Within HSE06+D3(BJ), C$_{22}$H$_{25}$Br$_2$NO$_2$S$_2$Ge (P-1, #2) is found to have a computed energy band gap of 2.55 eV.
SnCd$_3$Te$_4$ (Pm-3m, #221) was studied in rSCAN, where its density of electronic states g(E) within roughly 0.2 eV on either side of the Fermi level equals 0.176 states/eV per atom.
Within PBEsol, CuCoTi (P4/nmm, #129) is found to have a density of electronic states g(E) within roughly 0.2 eV on either side of the Fermi level of 0.782 states/eV per atom, a spin polarisation near the Fermi level of -35.13 %, a max. atomic spin moment m$_s$ of 0.602 μB and a total-energy difference E − E_Cmcm of 74.82 meV atom⁻¹.
GdCoGe3 (I4mm) (on the lattice of LaCoGe3) was studied in HISS, where its density of electronic states g(E) within roughly 0.2 eV on either side of the Fermi level equals 0.234 states/eV per atom, its spin polarisation near the Fermi level equals -7.41 % and its max. atomic spin moment m$_s$ equals 7.117 μB.
Within LDA, Al$_4$In$_2$CdLa (P4/mmm, #123) is found to have a density of electronic states g(E) within roughly 0.2 eV on either side of the Fermi level of 0.340 states/eV per atom.
LaAu2GaO4 (C2/m) (on the lattice of LaAu2AlO4) was studied in HSE06, where its computed minimum vertical band gap equals 2.233 eV.
Within HISS, Pt$_6$HfY (P4/mmm, #123) is found to have a density of electronic states g(E) within roughly 0.2 eV on either side of the Fermi level of 0.314 states/eV per atom.
Within HSE06, ordered Mg$_{0.2}$Cd$_{0.4}$Zn$_{0.4}$O (I-4m2, #119) ((001) plane strained biaxially by -1.6%) is found to have a computed minimum vertical band gap of 1.896 eV and a median energy of optical excitations of 8.616 eV.
Ba$_4$Ge (I4/m, #87) was studied in PBEsol, where its compression modulus equals 13 GPa.
Na2TcFCl5 (I4mm) was studied in r2SCAN, where its mass density equals 2.821 g/cm³, its average nearest-neighbor distance equals 2.416 angstrom, its lattice parameter along the a axis equals 7.133 angstrom, its cell parameter along the c axis equals 7.869 angstrom and its ⟨d⟩ from the Na site to its 12 NNs equals 3.329 angstrom.
Within optPBE-vdW, Ni$_2$IrWGe$_2$ (P4mm, #99) is found to have a density of electronic states g(E) within roughly 0.2 eV on either side of the Fermi level of 0.735 states/eV per atom.
Within PBEsol, IrPdNi4Ge4Si2 (I4mm) (+1.6% biaxial strain in the (100) plane) is found to have an atomic volume of 13.9 Å^3/atom.
CoNi4Ag3 (P4mm) was studied in r2SCAN, where its density of electronic states g(E) within roughly 0.2 eV on either side of the Fermi level equals 0.782 states/eV per atom, its spin polarisation near the Fermi level equals -63.05 % and its max. atomic spin moment m$_s$ equals 2.042 μB.
Mg2LaBiO6 (R3) was studied in PBEsol, where its Debye temperature (elastic) equals 429.8 K.
FeLu$_3$O$_6$ (Cmc2$_1$, #36) was studied in LAK, where its total magnetic moment per atom equals 0.50 μB/atom.
Within r2SCAN, BaAl2TiO6 (R3) (R3 order with 33% unlike pairs) is found to have an energy relative to the R-3 ordering with 67% unlike pairs of 66.04 meV atom⁻¹.
Within HLE16, ordered RbKZnSn$_{0.5}$Si$_{0.5}$ (Amm2, #38) is found to have a CBM effective mass of 1.06 m_0.
Within PBEsol, BAl$_6$As$_6$Sb (R3m, #160) is found to have a computed energy band gap of 0.00 eV.
Within r2SCAN, NiPt$_3$MnFe (P4mm, #99) (pressurized to 2 GPa) (remark: not the ground state) is found to have a total magnetic moment per atom of 1.54 μB/atom.
AuUP$_2$ (I4/mmm, #139) was studied in PBEsol, where its formation energy per atom equals -0.55 eV atom⁻¹.
Within r2SCAN, CoNi7 (Fm-3m) is found to have a reflectivity R(λ = 589 nm) of 67.92 %, a refractive index n (λ = 589 nm) of 2.528, an extinction coefficient at 589 nm of 4.368, a refractive index n (λ = 193 nm) of 1.501 and an extinction coefficient at 193 nm of 2.179.
potassium hexabromoosmate (K$_2$OsBr$_6$) (Fm-3m, #225) ([111] axis strained uniaxially by +2%) was studied in HSE06, where its total magnetic moment per atom equals 0.22 μB/atom.
Within r2SCAN+D4, C$_2$H$_8$N$_4$O$_3$ (P2$_1$/c, #14) (pressurized to 0.5 GPa) (remark: doubtful) is found to have an orientationally averaged effective hole mass (harmonic average) of 4.040 m_0.
In the lab, unstrained PdS (tetragonal PdS, P42/m) shows a highest zone-centre phonon of 400.1 cm⁻¹ (ceramic, 10 K, Raman scattering). palladium sulfide (PdS) (P6$_3$/mmc, #194) ((0001) plane strained biaxially by -2%) was studied in LDA (remark: without LO-TO splitting), where its maximum zone-center phonon frequency (no LO-TO splitting) equals 247 1/cm.